PBEsol run on Mg2TaO3 (C2/m) (remark: doubtful: it relaxed to a cell whose proportions differ from the given one's by over 8%) finished: volume per atom = 9.9 Å³ per atom
LDA run on Fe (Fm-3m) (remark: doubtful) finished: volume per atom = 9.6 Å³ per atom; vs observed: volume = 11.58 Å³/atom (diffraction)
PBEsol run on AgHgBi2As2 (Pm, No. 6) finished: volume per atom = 24.5 Å³ per atom
B3LYP run on CaH4O2Br2 (C2/m) finished: volume per atom = 20.2 Å³ per atom
rVV10 run on gallium(I) bromide (C2/m, No. 12) finished: volume per atom = 32.2 Å³ per atom
PET-MAD-S 1.6 (machine-learned potential) run on Ag3TiF7 (R3m, No. 160) finished: volume per atom = 13.1 Å³ per atom
BEEF-vdW run on IrSbSe (Pmn21, No. 31) finished: volume per atom = 21.7 Å³ per atom
rev-vdW-DF2 run on BaCuSn3 (I4mm) finished: volume per atom = 28.1 Å³ per atom
PBEsol+U run on Cu2GaAlO4 (I-4) finished: volume per atom = 11.2 Å³ per atom
r2SCAN run on La3Tl2 (Immm, No. 71) finished: volume per atom = 33.2 Å³ per atom
MS1 run on ZrTiSi2O8 (I-4m2, No. 119) finished: volume per atom = 10.5 Å³ per atom
PBEsol run on Zr4CN3 (Pm-3m, No. 221) finished: volume per atom = 12.0 Å³ per atom
optB86b-vdW run on WS (I41md) finished: volume per atom = 14.5 Å³ per atom
HSE06 run on SrPd2As2 (I4/mmm, No. 139) finished: volume per atom = 19.7 Å³ per atom
r2SCAN run on Ca3Al4Ga2 (P-62m, No. 189) finished: volume per atom = 21.7 Å³ per atom
MACE-MPA-0+D3(BJ) (machine-learned potential) run on aluminum monotelluride (R3m, No. 160), at 6 GPa finished: volume per atom = 26.4 Å³ per atom